SCAN run on cubic bismuth monotelluride [No. 225], on the lattice of InTe finished: electronic DOS in a window of about ±0.2 eV centered on the Fermi energy = 0.611 states/eV per atom, mean carrier speed at the Fermi energy = 14.80 10⁵ m/s
LDA run on trigonal VTaCSe2 [No. 156], +0.75% biaxial strain in the (11-20) plane finished: electronic DOS in a window of about ±0.2 eV centered on the Fermi energy = 0.207 states/eV per atom, strain energy = 0.940 meV/atom, mean biaxial stress (tension positive) = 1.329 GPa
SevenNet-l3i5 (machine-learned potential) run on Cu4TeSe5 [I4/m] finished: lowest optical phonon frequency at Γ (imaginary shown as negative) = 51.32 cm^-1
PET-MAD-S 1.6+D3(BJ) (machine-learned potential) run on RaMgPH [P3m1], +0.5% biaxial strain in the (0001) plane finished: lowest optical phonon frequency at Γ (imaginary shown as negative) = 107.4 cm^-1
MACE-MPA-0 (machine-learned potential) run on cubic Ti3Sn [No. 223] finished: volume = 18 Å³/atom
r²SCAN run on orthorhombic Y2Au2Ga [No. 65] finished: electronic DOS in a window of about ±0.2 eV centered on the Fermi energy = 0.522 states/eV per atom
MACE-MPA-0 (machine-learned potential) run on hexagonal CoSiN2 [No. 194] finished: ΔEf = 0.2 eV/atom
GGA-PBEsol run on tetragonal Hf2Ge [No. 140], -0.5% uniaxial strain along [110] finished: electronic DOS in a window of about ±0.2 eV centered on the Fermi energy = 0.394 states/eV per atom, strain energy = 0.320 meV/atom, σ (uniaxial, tension positive) = -1.107 GPa
r2SCAN+SOC run on rhombohedral RbFeF6 [No. 166], on the lattice of RbRuF6 finished: maximum local spin moment = 2.483 μB, magnitude of the largest atomic orbital magnetic moment = 0.002 μB
AM05 run on tetragonal barium indate [No. 123] finished: volume = 17 Å³/atom [measured: Ba2In2O5 (Ima2): volume = 16.97 Å³/atom (diffraction)]
HSE06 run on wurtzite MgSe [P63mc], +1.5% uniaxial strain along [1-100] finished: volume = 26 Å³/atom
HSE06 run on NaCa4B3N6 [Im-3m] finished: calculated minimum vertical band gap = 3.879 eV
r²SCAN run on Sc3CoAl3Ge2 [P-62m] finished: volume = 17 Å³/atom
r²SCAN run on titanium dioxide-II [No. 60], -1.2% uniaxial strain along [010] finished: volume = 10 Å³/atom [measured: unstrained TiO2 (P42/mnm): volume = 10.38 Å³/atom (diffraction)]
LDA run on tetragonal K2TeBr4I2 [No. 87] finished: ΔEf = -1.3 eV/atom
HISS run on tetragonal HfRuVSi2 [No. 119] finished: electronic DOS in a window of about ±0.2 eV centered on the Fermi energy = 0.207 states/eV per atom, spin polarization P close to the Fermi level = 24.93 %, maximum local spin moment = 1.655 μB